{"compound": "Cu2SnS3", "space_group": "Cc", "method": "r2SCAN meta-GGA", "V/N [Å^3/atom]": 20, "expt.": "volume = 20.11 Å³/atom (diffraction)"}
{"compound": "ordered Na0.25Li0.75Cl", "space_group": "Pm-3m", "method": "PET-OMat-S (machine-learned potential)", "V/N [Å^3/atom]": 19}
{"compound": "ScInAl2O6", "space_group": "R3", "method": "SevenNet-l3i5 (machine-learned potential)", "V/N [Å^3/atom]": 11}
{"compound": "ordered BeTe0.5Se0.5", "space_group": "Cm", "method": "GFN1-xTB (tight binding)", "V/N [Å^3/atom]": 19}
{"compound": "Ga3P2Sb", "space_group": "P3m1", "method": "PET-MAD-S 1.6 (machine-learned potential)", "V/N [Å^3/atom]": 23}
{"compound": "Na3ScCl6", "space_group": "P21/c", "method": "GGA-PBE", "V/N [Å^3/atom]": 25}
{"compound": "ordered Sn0.25Si0.25Ge0.5", "space_group": "P-4m2", "method": "MACE-MPA-0 (machine-learned potential)", "V/N [Å^3/atom]": 25}
{"compound": "Ga5InP3Sb3", "space_group": "Cm", "method": "SevenNet-l3i5 (machine-learned potential)", "V/N [Å^3/atom]": 26}
{"compound": "CoFeTi2", "space_group": "P4/mmm", "method": "PET-OMat-S (machine-learned potential)", "V/N [Å^3/atom]": 13}
{"compound": "Ba3In2O6", "space_group": "I4/mmm", "method": "GGA-PBEsol", "V/N [Å^3/atom]": 17, "expt.": "volume = 17.29 Å³/atom (diffraction)"}
{"compound": "SnGe", "space_group": "P-6m2", "method": "WC", "V/N [Å^3/atom]": 29}
{"compound": "NaAg3Ge2S6", "space_group": "P1", "method": "GGA-PBE", "V/N [Å^3/atom]": 24}
{"compound": "HfNZr", "space_group": "Pmn21", "method": "GGA-PBE", "V/N [Å^3/atom]": 16}
{"compound": "NiPtSi", "space_group": "P-62m", "method": "MACE-MPA-0 (machine-learned potential)", "V/N [Å^3/atom]": 13}
{"compound": "VSbO5", "space_group": "Pm", "method": "AM05", "V/N [Å^3/atom]": 13}
{"compound": "As2In6P3Sb", "space_group": "P31m", "method": "r2SCAN+rVV10", "V/N [Å^3/atom]": 28}